Calculated properties

Hf1 S8 Sn1 Zr2 (P2/m) by PBE+D3(BJ) => lattice parameter a 5.774 angstrom, b lattice parameter 3.645 angstrom, c lattice constant 6.297 angstrom, D_calc 4.612 g cm⁻³, ⟨dNN⟩ 2.553 angstrom, mean separation ⟨d⟩ between hafnium and its 6 closest neighbors 2.543 angstrom
HfMoCN (P3), Ru substituting for Mo (6-fold site), 1 in 9 by DFT (PBEsol) => lattice parameter a 5.258 angstrom, c lattice constant 5.822 angstrom, ⟨dNN⟩ (dopant site, 6-fold coordination) 2.139 angstrom, relative change in volume per atom -0.284 %
In2Ga6TeSe7 (P3m1), Sn substituting for Ga (site 2 of 6), 5.56% Sn by PBE+D3(BJ) => lattice parameter a 3.887 angstrom, c lattice constant 32.38 angstrom, ⟨dNN⟩ (dopant site, 4-fold coordination) 2.793 angstrom, relative change in volume per atom 0.542 %
Al2 Ga2 O8 Si1 (C2/m), Ge_Ga, 1 in 4 by DFT (PBE) => lattice parameter a 12.25 angstrom, b lattice parameter 2.920 angstrom, c lattice constant 9.347 angstrom, ⟨dNN⟩ (dopant site, 4-fold coordination) 1.905 angstrom, relative change in volume per atom 1.488 %
Ge1 Si3 Ti2 (C2), Hf_Ti (next to 3 Ge and 7 Si), 1 in 12 by DFT (PBE) => lattice parameter a 4.894 angstrom, b lattice parameter 8.402 angstrom, c lattice constant 4.970 angstrom, ⟨dNN⟩ (dopant site, 10-fold coordination) 2.767 angstrom, relative change in volume per atom 1.211 %
La3 Sn1 (Pm-3m) by DFT (PBE) => lattice parameter a 5.050 angstrom, D_calc 6.905 g cm⁻³, ⟨dNN⟩ 3.571 angstrom, closest atom–atom distance 3.571 angstrom [experimental value: a = 5.125 Å (diffraction)]
C54 TiSi2, In_Si, under +2.4% of biaxial strain in the (001) plane, 1 in 24 by DFT (PBE) => lattice parameter a 4.919 angstrom, b lattice parameter 8.463 angstrom, c lattice constant 8.583 angstrom, ⟨dNN⟩ (dopant site, 10-fold coordination) 2.809 angstrom, relative change in volume per atom 0.851 %
Co1 Si2, (111)-oriented slab, about 12 Å thick by DFT (PBE) => lattice parameter a 3.798 angstrom, ⟨dNN⟩ 2.302 angstrom